DFT results

Calculations on Rh2O3(II)-type Ga2O3 (+2% equibiaxial strain in (100), other strain components zero) with PBEsol yield a static dielectric constant ε0 of 18.6. In the lab, unstrained Ga2O3 (β, C2/m) shows a static permittivity of 10.2 (297 K, at 5 to 500 kHz). Calculations on CaB2S4 in Cccm with PBEsol yield a static dielectric constant ε0 of 9.1. Calculations on NaLi3Br4 in Pm-3m with LDA yield a static dielectric constant ε0 of 14.3. Calculations on Sr2SiGeO6 in Fm-3m with r2SCAN yield a static dielectric constant ε0 of 19.5. Calculations on MgGa2SiN4 in I-42m (3 GPa) with r2SCAN+D3(BJ) yield a static dielectric constant ε0 of 8.7. With PBEsol, we obtain for Ti2Rh2AsP in P-4m2 (remark: doubtful) a static dielectric constant ε0 of 25.7. Calculations on CsCl-type KH in Pm-3m (biaxial ε∥ = +1.2%, (001) plane) with r2SCAN+D4 yield a static dielectric constant ε0 of 10.1. Calculations on Al2GaPO7 in Cm with r2SCAN+D4 yield a static dielectric constant ε0 of 7.5. Calculations on Bi4O7 in P-1 (biaxial ε∥ = +1.5%, (100) plane) with PBEsol (remark: doubtful) yield a static dielectric constant ε0 of 41.1. With PBEsol, we obtain for CsKNa2Te2 in P4mm a static dielectric constant ε0 of 9.6. With r2SCAN, we obtain for Ba4PI4Br in C2/m (+1.6% equibiaxial strain in (100), other strain components zero) a static dielectric constant ε0 of 9.0. Calculations on moganite (SiO2) (biaxial ε∥ = +1%, (010) plane) with r2SCAN yield a static dielectric constant ε0 of 4.3. Experimentally, unstrained SiO2 (amorphous) has a static permittivity of 3.78 (298 K). With PBEsol, we obtain for Na2SeO4 in I-42m (using the Na2TeO4 cell parameters) a static dielectric constant ε0 of 4.7. Calculations on rhombohedral BiAlO3 (applied [1-100]–[11-20] shear of +2.25%) with PBEsol yield a static dielectric constant ε0 of 53.9. Measurements on unstrained BiAlO3 (rhombohedral, R3c) find a static permittivity of 94.2 (ceramic, 298 K). With PBEsol, we obtain for BaSrAsI in R3m (remark: doubtful) a static dielectric constant ε0 of 12.8. With PBEsol, we obtain for rhombohedral LaGaO3 (ε_[1-100] = +2.4%, uniaxial) a static dielectric constant ε0 of 35.2. As measured, LaGaO3 (Pnma) has a static permittivity of 27 (by microwave measurement, on a polycrystal). With r2SCAN, we obtain for BaGeO3 in R-3 (-0.5% biaxial strain in the (11-20) plane) a static dielectric constant ε0 of 14.1. Calculations on 9R-BaSiO3 (-4.5% [1-100] uniaxial strain, lateral dimensions fixed) with r2SCAN yield a static dielectric constant ε0 of 15.6. Measurements on unstrained BaSiO3 (P212121) find a static permittivity of 11.1 (polycrystal, 92.4% dense, Hakki-Coleman resonator). Calculations on Sc2InYN4 in Cmmm with PBEsol (remark: doubtful) yield a static dielectric constant ε0 of 105.5. Calculations on CaZn4Se4Te in Imm2 (applied [100]–[010] shear of +1.5%) with r2SCAN yield a static dielectric constant ε0 of 9.6. With r2SCAN, we obtain for YScV2O8 in I-4 (biaxial ε∥ = +0.75%, (001) plane) a static dielectric constant ε0 of 22.1. Calculations on GaPS2Se2 in C2 with r2SCAN yield a static dielectric constant ε0 of 8.5. With r2SCAN, we obtain for Cs2CaBrClI2 in Immm a static dielectric constant ε0 of 6.4. With PBEsol, we obtain for InAlTe3 in Cc (remark: doubtful) a static dielectric constant ε0 of 14.5.